DFT results

[PBEsol] As1 Hf2 Si1 Te2 (P4̄m2): theoretical band-gap energy = 0.00 eV
[HSE03] S6 Se4 Sn3 Ti2 (C2/m), 2D sheet, 1-layer slab: theoretical band-gap energy = 0.00 eV
[HSE06] InAl2PSb2 (P3m1), (11-20) surface, 10.7 Å film: theoretical band-gap energy = 1.13 eV
[HSE06] Ga1 In5 P4 Sb2 (Cm): theoretical band-gap energy = 0.47 eV
[PBEsol] Fe2 Rh1 Zr3 (P4/mmm): theoretical band-gap energy = 0.00 eV
[r2SCAN+SOC] As2 C2 Hf1 Ta3 (112̄0) (P3m1), 8.3 Å thick layer: theoretical band-gap energy = 0.00 eV
[r2SCAN] Mo1 O6 Ti1 V1 (100) (P4₂nm), 9.4 Å thick layer (remark: doubtful: the gap is so narrow that the bands may be crossed or inverted): theoretical band-gap energy = 0.13 eV
[HSE06] Ni2 P2 Sr1 (100) (I4/mmm), 11.7 Å thick layer: theoretical band-gap energy = 0.00 eV [experimental value: bulk Ni2 P2 Sr1 (Immm): band gap = 0 eV (a metal, no gap)]